At the MACE-MPA-0 (machine-learned potential) level, tetragonal RuCu4Al5 (No. 123) shows a bulk modulus of 136 GPa. According to DFT-HSE06, orthorhombic Mg3SSe2 (No. 71) has a calculated smallest direct gap of 2.906 eV. At the DFT-PBEsol level, tetragonal BeIn2SiN4 (No. 121) shows an electron effective mass of 0.19 electron masses. According to PET-OMat-S (machine-learned potential), AgIrS2 (R-3m) has a shear modulus (Hill average) of 22.74 GPa, a Young's modulus (Hill average) of 63.26 GPa, an elastic constant C11 of 142.7 GPa, an elastic constant C12 of 56.60 GPa, an elastic constant C13 of 67.09 GPa and an elastic constant C33 of 222.1 GPa. At the DFT-PBEsol level, B20 chromium monosilicide shows a volume of 12 Å³ per atom. Measurements on it find a volume of 12.33 Å³/atom (diffraction). At the DFT-PBEsol level, rhombohedral KCa2InCl6 (No. 146) (remark: without LO-TO splitting) shows a highest zone-center phonon of 252 cm⁻¹. According to vdW-DF2, monoclinic SrCaSn2S4 (No. 10) has a hole mass (harmonic mean over directions) of 0.361 m_e. According to DFT-r2SCAN, Cu4SSeTe2 (P3m1) has a density of 5.990 g/cm³, a mean distance to the nearest neighbour of 2.364 Å, a lattice constant a of 3.843 Å, a lattice constant c of 13.44 Å and a mean distance from the Cu site to its 4 nearest neighbours of 2.423 Å.